Simulation summary

At the r²SCAN+SOC level, an ordered IrIn0.5Ga0.5(110) slab (P4/mmm, #123) (10.5 Å film) shows a density of states within about 0.2 eV of the Fermi level of 0.531 states/eV per atom.
At the PBEsol level, intermetallic NdCuGa3 (I4mm, #107) shows a density of states within about 0.2 eV of the Fermi level of 1.232 states/eV per atom, a spin polarisation near the Fermi level of 74.35 % and a largest spin moment on one atom of 3.056 μB. When it is measured, the ordered moment is 2.13 μB (single crystal, for Nd, 0.3 K, single-crystal neutron diffraction).
According to PBEsol, an intermetallic Zr2Co2Sn(110) slab (Cmmm, #65) (14.9 Å film) has a density of states within about 0.2 eV of the Fermi level of 0.999 states/eV per atom.
According to HSEsol, an atomically thin sheet of ZrNbTe4 (zirconium niobium telluride) (C2/m, #12) (2 layers) has a density of states within about 0.2 eV of the Fermi level of 0.453 states/eV per atom.
At the HSE06 level, the (100) surface of Ti2PdSi2 (P4/mbm) (12.4 Å film) shows a density of states within about 0.2 eV of the Fermi level of 0.459 states/eV per atom.
At the r2SCAN level, Mo2IrNiGe2 (P-4m2) shows a density of states within about 0.2 eV of the Fermi level of 0.978 states/eV per atom.
At the PBEsol level, an intermetallic HfCu2In(110) slab (Fm-3m, #225) (8.9 Å film) shows a density of states within about 0.2 eV of the Fermi level of 0.465 states/eV per atom.
At the r2SCAN level, the (110) surface plane of Ti2Nb3N5 (titanium niobium nitride) (I4/mmm, #139) (8.6 Å film) shows a density of states within about 0.2 eV of the Fermi level of 0.397 states/eV per atom.